How well do first-principles methods describe cubic VC?

Volume: calculated: HISS 8.53 Å³/atom; rMS-RPBEl 8.967 Å³/atom; rSCAN 8.919 Å³/atom; GFN1-xTB (tight binding) 8.777 Å³/atom; SevenNet-0 (machine-learned potential) 8.966 Å³/atom; MS-B86bl 8.968 Å³/atom; r2SCAN+rVV10 8.86 Å³/atom; DFT-r2SCAN 8.923 Å³/atom; DFT-HSE06 8.669 Å³/atom; vdW-DF 9.353 Å³/atom; PET-OMAD-S (machine-learned potential) 8.72 Å³/atom; DFT-PBEsol 8.738 Å³/atom; DFT-PBE 8.984 Å³/atom; DFT (LDA) 8.552 Å³/atom | lab: 9.14 Å³/atom (diffraction)
Superconducting temperature: calculated: isotropic Eliashberg theory in PBEsol 14.4 K; anisotropic Eliashberg theory in r2SCAN 19.7 K; anisotropic Eliashberg theory in PBEsol 16 K; isotropic Eliashberg theory in r2SCAN 18.1 K | lab: 3.2 K (NaCl type, after C+ ion implantation)
Band gap: calculated: DFT-PBE 0.00 eV; HISS 0.00 eV; GW (G0W0 from PBE) 0.00 eV; DFT-PBEsol 0.00 eV; RPBE 0.00 eV; vdW-DF-cx 0.00 eV; r2SCAN-L 0.00 eV; DFT-r2SCAN 0.00 eV; PBEsol+SOC 0.00 eV; DFT (LDA) 0.00 eV; rMS-RPBEl 0.00 eV; DFT-HSE06 0.00 eV; MS-B86bl 0.00 eV; AM05 0.00 eV | lab: 0 eV (NaCl type, a metal, no gap)